* PbBi2Te4 (I-4m2), P = 3 GPa: r2SCAN mean atomic volume 34.1 A^3/atom
* CsVBr3 (P63/mmc), +3% biaxial strain in the (10-10) plane: HSE06+D3(BJ) (remark: not the ground state) net spin moment 0.60 μ_B/atom
* lutetium pyrosilicate (Fd-3m): rSCAN theoretical direct band gap 5.935 eV; vs measured: Lu2Si2O7 (C2/m): optical gap 7.15 eV (10 K, exciton peak in synchrotron VUV luminescence excitation)
* stibiocolumbite (SbNbO4): PBEsol mean atomic volume 13.4 A^3/atom; vs measured: volume 13.47 Å³/atom (diffraction)
* bismuth oxide bromide (Pnma): r2SCAN static dielectric constant 25.1
* SnSi2O6 (C2): GLLB-SC theoretical direct band gap 6.742 eV
* Hf3NbO8 (Amm2), under uniaxial strain of -3% in the [010] direction: PBEsol distance from Hf to its farthest first-shell neighbor 2.363 angstrom, mean ε_trans 1.077 %
* Mg2BVO6 (R3): PET-MAD-S 1.6 (machine-learned potential) bulk elastic modulus 135 GPa
* cubic barium zirconate (Pm-3m), Amm2 starting geometry: r2SCAN relative total energy (P63/mmc phase taken as zero) -65.59 meV/atom
* NbSi2C3 (P3m1): MS2 density of electronic states g(E) within roughly 0.4 eV on either side of the Fermi level 0.286 states/eV per atom
* Y2Zr3Al3 (Amm2), +2% biaxial strain in the (010) plane, other dimensions held: PBE density of electronic states g(E) within roughly 0.2 eV on either side of the Fermi level 0.895 states/eV per atom, strain energy per atom 7.458 meV/atom, average in-plane normal stress (+ tensile, − compressive) 2.569 GPa
* Sr2BN2Br (R-3m): PBEsol (remark: without LO-TO splitting) highest-frequency Γ mode without LO–TO splitting 1729 cm⁻¹
* GeHf2O6 (C222), -1% (100) biaxial strain: CHGNet 0.3.0 (machine-learned potential) mean atomic volume 21.8 A^3/atom
* Ga7P4As3 (R3): LDA directional harmonic mean hole mass ⟨1/m_h*⟩⁻¹ 0.147 m_0
* ordered InP0.875As0.125 (Fmm2): GFN1-xTB (tight binding) mean atomic volume 26.8 A^3/atom
* MgZn3Cd2O6 (Cm): PBE average electron effective mass 0.13 m_0
* magnesium tin nitride (R3m): revPBE+D3(BJ) minimum optical phonon frequency ω_min at the Γ point (imaginary modes negative) 117.2 cm⁻¹
* ordered In0.5Ga0.5N (P3m1), P = 6 GPa: HSE06@PBE theoretical electronic band gap 1.35 eV; vs measured: In0.5Ga0.5N (alloy, wurtzite, P63mc): band gap 1.75 eV (film, 295 K, optical absorption)
* platinum: MS2 density of electronic states g(E) within roughly 0.2 eV on either side of the Fermi level 1.701 states/eV per atom, average Fermi velocity 4.484 10⁵ m/s, polycrystalline shear modulus in the Voigt-Reuss-Hill approximation 62.37 GPa, Hill-averaged Young's modulus 174.7 GPa, C11 359.9 GPa, C12 259.1 GPa; vs measured: shear modulus 62.2 GPa, Young's modulus 168 GPa (fcc), C11 358 GPa (extrapolated to 0 K), C12 250.7 GPa (cubic, single crystal)
* YVO3 (Imma): PBEsol distance from O to its farthest first-shell neighbor 2.199 angstrom
* ZrNbC (P2/m): PET-OMat-S (machine-learned potential) polycrystalline shear modulus in the Voigt-Reuss-Hill approximation 84.06 GPa, Hill-averaged Young's modulus 214.4 GPa
* BaSc2ZrO6 (P4/mmm): rigid-ion Morse (force field) (remark: without LO-TO splitting) highest-frequency Γ mode without LO–TO splitting 977 cm⁻¹
* tungsten triselenide (Pm-3m): PBE bulk elastic modulus 77 GPa
* CaF2-type PtIn2: PBEsol E_f -0.45 eV per atom